Simulation summary

crystal & space group & case & measured & theory & result \\
\hline
tetragonal LiBSe$_{2}$ & I$\bar{4}$2d, No. 122 & - & - & HSE & calculated minimum vertical band gap 2.838 eV; directional harmonic mean hole mass ⟨1/m$_{h}$*⟩⁻¹ 0.373 m0; median energy of optical transitions 7.150 eV \\
high quartz (silicon(IV) oxide) & - & under uniaxial strain of +1.2% in the [0001] direction & unstrained SiO2 (P42/mnm): optical gap = 8.75 eV (single crystal, 290 K, optical absorption threshold) & LMBJ & calculated minimum vertical band gap 9.113 eV \\
Lu3Cu3SeS5 & P31m & - & - & GGA-PBEsol & calculated minimum vertical band gap 1.726 eV \\
pyrochlore lanthanum stannate & - & shear strain of +2.25% between the [001] and [110] directions & unstrained La2Sn2O7 (pyrochlore, Fd-3m): band gap = 4.3 eV & WC & calculated minimum vertical band gap 2.820 eV \\
CdI2-type hafnium(IV) selenide & - & under uniaxial strain of +1.5% in the [1$\bar{1}$00] direction & unstrained HfSe2 (1T, P-3m1): smallest direct gap = 2.02 eV (reflectivity) & B1WC & calculated minimum vertical band gap 2.186 eV \\
rhombohedral Ag$_{6}$AsPS$_{6}$ & R3, No. 146 & 1 GPa & - & HSE06@PBE & calculated minimum vertical band gap 2.461 eV \\
cubic antiperovskite Ca$_{3}$GeO & - & 1 GPa & Ca3GeO (Imma): optical gap = 0.8 eV (from a Tauc plot for a direct gap, at room temperature, by diffuse reflectance, on a pressed powder) & HSE & calculated minimum vertical band gap 0.507 eV; median energy of optical transitions 3.195 eV \\
rhombohedral GeI$_{3}$ & R$\bar{3}$, No. 148 & (10$\bar{1}$0) plane strained biaxially by -1.5% & - & evGW0@r2SCAN & calculated minimum vertical band gap 4.235 eV \\